Computed values

PBEsol run on ε-Ti2N [P42/mnm] finished: density = 5.05 g/cm³, energy above competing phases = -63 meV/atom, states at Fermi level = 0.48 per eV per atom [experiment: density 4.913 g/cm³ (X-ray density)]
r²SCAN+rVV10 run on calcite-type AlBO3 [R-3c, no. 167] finished: volume = 7.8 Å³ per atom [experiment: volume 7.91 Å³/atom (diffraction)]
r2SCAN run on MnB4 [Pnnm] finished: bulk modulus = 280 GPa [experiment: MnB4 (monoclinic, Peierls-distorted, P21/c): bulk modulus 254 GPa (synchrotron powder X-ray diffraction in diamond anvil cell)]
r2SCAN run on CoFe2Ni3Pt3 [C2, no. 5] finished: shear modulus = 81 GPa, Young's modulus = 215 GPa
HSE06 run on Mg2TeS [Pna21] finished: theoretical least direct gap = 3.68 eV, theoretical band gap with spin-orbit coupling = 3.49 eV
r²SCAN+U, of the electrons alone, at long wavelengths run on O13Si2W3 [P1, no. 1] finished: birefringence = 0.263, refractive index = 2.022
r2SCAN run on CGaZr2 [P63/mmc, no. 194] finished: volume = 17.0 Å³ per atom
r2SCAN run on ReTa2W [Fm-3m, no. 225], wavelength: 633, thickness: 10 finished: least plasma energy over polarisations = 6.96 eV, ratio of the second-greatest to the greatest of the three principal plasma energies = 1, reflectance at 633 nm = 54 %, plasmonic quality −ε1/ε2 at 633 nm = 0.08, lightness L* = 76, redness a* = 3
HSE06 run on ordered W0.5Mo0.5S2 [Pmma, no. 51] finished: theoretical band gap = 1.49 eV [experiment: W0.5Mo0.5S2 (alloy, P63/mmc): band gap 1.4 eV (photoluminescence at ambient conditions)]
r2SCAN run on AsIn3S2 [Immm, no. 71] finished: energy of formation = -0.49 eV per atom
r2SCAN run on AlCuFe4S8(100) slab [P-4, no. 81] finished: work function = 6.37 eV
HSE06 run on AsGaO2SiY2Zn [R3m, no. 160] finished: complexity factor of the electrons in HSE06 = 14.3, electron mass in HSE06, in the lightest direction = 0.25 mₑ, electron mass in HSE06, in the heaviest direction = 19.75 mₑ, least vertical distance from the electrons' band to the next, near its edge, in HSE06 = 0.63 eV, assured complexity factor of the electrons in HSE06 = 14.3, assured density-of-states mass of the electrons in HSE06 = 2.21 mₑ
r2SCAN run on V2CrMnSi [R3m] finished: mean linear thermal expansion at 300 K in the full quasi-harmonic approximation by r2SCAN = 9.6 10⁻⁶/K, share of the positive part of the expansion at 300 K that modes with a negative Grüneisen parameter cancel, by r2SCAN = 0.00 %
r²SCAN+rVV10 run on BaC2 [C2/m] finished: theoretical least direct gap = 2.80 eV
r²SCAN+rVV10 run on Al2GaMg(112) slab [P4/mmm, no. 123] finished: work function = 4.18 eV
an independent-particle absorption spectrum (r²SCAN, shifted to HSE06's gap) run on S14Se10Te6W15 [P-6, no. 174] finished: theoretical height of the onset of absorption above the band gap = 0.20 eV, birefringence at 589 nm = 0.893, refractive index at 589 nm = 4.11